r²SCAN gives substitutional Pt on the Al site (Pt_Al) (site 4 of 7) in MoAl4 [Cm] (1 out of 24) a lattice constant a of 5.224 Å, a lattice constant b of 17.71 Å, a lattice constant c of 5.165 Å, a mean distance from the doped site to its 10 nearest neighbours of 2.715 Å and a change in volume per atom of -0.617 %. r²SCAN predicts that In3GaN2As2 [Amm2] has a lattice constant a of 3.781 Å, a lattice constant b of 7.780 Å and a lattice constant c of 10.91 Å. HSE06 gives substitutional P on the vanadium site (P_V) (5-fold site) in lithium trivanadate [P21/m] (1 out of 12) a lattice constant a of 6.825 Å, a lattice constant b of 3.540 Å, a lattice constant c of 11.76 Å, a mean distance from the doped site to its 5 nearest neighbours of 1.652 Å and a change in volume per atom of 0.228 %. HSE06 gives Ca2AlBiO6 [P21/c] a lattice constant a of 5.427 Å, a lattice constant b of 5.548 Å, a lattice constant c of 9.426 Å, a density of 5.876 g/cm³, a mean distance to the nearest neighbour of 2.025 Å and a β of the conventional cell of 124.8 °. HSE06 gives substitutional Nb on the In site (Nb_In) in hexagonal yttrium indium oxide [P63cm] (1 out of 6) a lattice constant a of 6.286 Å, a lattice constant c of 12.24 Å, a mean distance from the doped site to its 5 nearest neighbours of 1.953 Å and a change in volume per atom of -0.430 %. r²SCAN predicts that bct protactinium has a lattice constant a of 3.929 Å and a lattice constant c of 3.167 Å. In experiments on it, a = 3.925, c = 3.238 Å (body-centred tetragonal, 293 K). r²SCAN predicts that substitutional In on the Si site (In_Si) in Sc4Ga3Si [Pmm2] (1 out of 4) has a lattice constant a of 3.846 Å, a lattice constant b of 4.059 Å, a lattice constant c of 10.16 Å, a mean distance from the doped site to its 9 nearest neighbours of 2.904 Å and a change in volume per atom of 1.941 %. r²SCAN predicts that Ag2HPS4 [P1] has a lattice constant a of 5.567 Å, a lattice constant b of 5.618 Å, a lattice constant c of 6.273 Å, a density of 3.934 g/cm³, a mean distance to the nearest neighbour of 1.979 Å and a mean distance from Ag to its 4 nearest neighbours of 2.614 Å. HSE06 predicts that calcium selenate [Cmce] has a lattice constant a of 7.231 Å, a lattice constant b of 14.50 Å and a lattice constant c of 6.415 Å. In experiments on CaSeO4 (Cmce), a = 7.192, b = 14.404, c = 6.398 Å (single crystal, single-crystal X-ray diffraction, on the paper's own axes). r²SCAN predicts that substitutional S on the O site (S_O) in CaAcOsO6 [P312] (1 out of 18) has a lattice constant a of 5.542 Å, a lattice constant c of 5.222 Å, a mean distance from the doped site to its nearest neighbour of 2.330 Å and a change in volume per atom of 1.539 %. r²SCAN predicts that substitutional Ba on the K site (Ba_K) in RbKHgTe [F-43m] (1 out of 8) has a lattice constant a of 8.497 Å, a mean distance from the doped site to its 8 nearest neighbours of 3.616 Å and a change in volume per atom of 1.064 %. r²SCAN predicts that InGaNAs [Pmc21] has a lattice constant a of 3.816 Å, a lattice constant b of 6.542 Å, a lattice constant c of 5.985 Å, a density of 6.080 g/cm³, a mean distance to the nearest neighbour of 2.144 Å and a shortest distance between two atoms of 1.963 Å.